DFT results

formula  symmetry  case  method  result  measured
TaNbSe4S2  Pm  -  r²SCAN+rVV10  cell volume per atom 20.3 Å³ per atom  -
AcPO$_{4}$  P2$_{1}$/c, #14  temperature: 300  Boltzmann equation in PET-MAD, on a structure that the potential relaxed and DFT didn't  directionally averaged lattice contribution to the thermal conductivity at 300 K (MLFF + BTE) 2.33 W/m·K; MLIP-BTE lattice thermal conductivity κ$_{L}$ in the best-conducting direction at 300 K 2.70 W/m·K; lattice contribution to the thermal conductivity at 300 K, minimized over direction (Boltzmann equation, ML interatomic potential) 2.03 W/m·K; κ$_{ph}$ anisotropy ratio (max/min, 300 K, MLFF + BTE) 1.33; mean phonon thermal conductivity κ$_{ph}$ at 300 K for isotopically pure material (Boltzmann transport, machine-learned force field) 2.33 W/m·K; phonon ⟨Γ/ω⟩ at 300 K (MLIP, BTE) 2.3 %  -
CuBe2InTe4  I-42m  -  HSE06  calculated band gap 1.56 eV  -
ThGaH  Cmcm  -  r²SCAN+rVV10  enthalpy of formation -0.72 eV atom⁻¹  -
CdSbAsO6  P312  -  r2SCAN  largest principal effective mass of holes 7.74 m_e; energy separation between the highest and second-highest valence bands at the VBM k-point 0.20 eV; smallest direct gap between the first and second conduction bands near the band edge 3.55 eV; smallest energy separation to the next band among states near the valence band maximum 0.01 eV  -
GaSeBr  P3m1, #156  -  r²SCAN+rVV10  largest principal effective mass of holes 4.78 m_e; energy separation between the highest and second-highest valence bands at the VBM k-point 0.00 eV; smallest vertical gap to the next band up among states near the conduction band edge 3.41 eV; smallest energy separation to the next band among states near the valence band maximum 0.00 eV; avg. intralayer electron eff. mass 0.16 m_e  -
KNaLi2(SO4)2  P-3m1  -  r²SCAN+rVV10  wavenumber of the lowest optical phonon at the Γ point -190 cm⁻¹; highest phonon frequency at Γ with the non-analytical term correction 1228 cm⁻¹  -
BaPdP  P6$_{3}$/mmc, #194  -  r2SCAN  cell volume per atom 24.4 Å³ per atom  -
Ag$_{2}$PdCl$_{6}$  P$\bar{3}$1m, #162  -  r2SCAN  CBM effective mass 0.80 m_e  -
NaAuF$_{4}$  P4/mcc, #124  -  r2SCAN  cell volume per atom 14.4 Å³ per atom  NaAuF4 (I4/mcm): volume 13.90 Å³/atom (diffraction)
Th$_{2}$SiAs  P4/mmm, #123  -  r2SCAN  r2SCAN resistivity of a square wire of width 8 nm at 300 K 31.6 μΩ·cm  -
PdBe4Cd  F-43m  -  r2SCAN  lowest principal value of ρ$_{e}$-ph at 300 K from the r2SCAN functional 9.12 μΩ·cm; ρ$_{max}$/ρ$_{min}$ over crystal directions in r2SCAN 1; Ziman resistivity ρ$_{e}$-ph at T = 77 K (r²SCAN) 0.88 μΩ·cm; phonon-limited temperature coefficient of resistivity α (300 K) 0.454 % per K; electron transport lifetime τ$_{tr}$ at 300 K (Drude model, r2SCAN) 22.7 fs; r2SCAN plasma frequency 4.86 eV  -
Na$_{3}$CdTcO$_{6}$  C2, #5  -  r2SCAN  net magnetic moment μ 0.00 Bohr magnetons per atom  -
Ca$_{5}$Si$_{2}$N$_{6}$  C2/m, #12  -  r2SCAN  cell volume per atom 14.2 Å³ per atom  -
Y2ScSi2  P4/mbm  -  r²SCAN, from the optical spectrum  plasma frequency of the Drude term 2.44 eV  -
Nb$_{2}$V$_{3}$Ga  P6$_{3}$/mmc, #194  -  r2SCAN  cell volume per atom 15.0 Å³ per atom  -
CuZnGa$_{2}$PS$_{3}$  Pmn2$_{1}$, #31  temperature: 300  Boltzmann equation in PET-MAD, on a structure that the potential relaxed and DFT didn't  directionally averaged lattice contribution to the thermal conductivity at 300 K (MLFF + BTE) 10.91 W/m·K; MLIP-BTE lattice thermal conductivity κ$_{L}$ in the best-conducting direction at 300 K 11.45 W/m·K; lattice contribution to the thermal conductivity at 300 K, minimized over direction (Boltzmann equation, ML interatomic potential) 10.28 W/m·K; κ$_{ph}$ anisotropy ratio (max/min, 300 K, MLFF + BTE) 1.11; mean phonon thermal conductivity κ$_{ph}$ at 300 K for isotopically pure material (Boltzmann transport, machine-learned force field) 11.01 W/m·K; phonon ⟨Γ/ω⟩ at 300 K (MLIP, BTE) 2.5 %  -
CsSbB$_{2}$O$_{6}$  Pna2$_{1}$, #33  -  r2SCAN  static dielectric constant 6.9  -
SrSbBr2F5  P-1  -  an independent-particle absorption spectrum (r²SCAN+rVV10, shifted to HSE06's gap)  birefringence (λ = 589 nm) 0.889; index of refraction at 589 nm 2.13; calculated absorption onset offset E$_{onset}$ − E$_{g}$ 0.08 eV  -
inverse perovskite TlCa3N  -  -  r2SCAN  enthalpy of formation -0.76 eV atom⁻¹  -
Cs2PtP2  I4/mmm  -  r2SCAN  density 3.88 g/cc; decomposition energy ΔE$_{d}$ (compound minus competing phases) 103 meV atom⁻¹; E$_{coh}$ 3.35 eV atom⁻¹  -
CsBeBr$_{3}$  Immm, #71  -  r²SCAN+rVV10  enthalpy of formation -1.58 eV atom⁻¹  -
ramsdellite TiO2  Pnma  -  r2SCAN  high-frequency dielectric constant ε$_{∞}$ (r2SCAN) 5.73  TiO2 (P42/mnm): electronic permittivity 6.34 (average over crystal directions)
PO$_{2}$  Pnma, #62  -  HSE06  calculated min. direct gap 6.85 eV; density 2.67 g/cc; decomposition energy ΔE$_{d}$ (compound minus competing phases) 3 meV atom⁻¹  PO2 (phase not stated): density 2.54 g/cm³ (294 K, orthorhombic)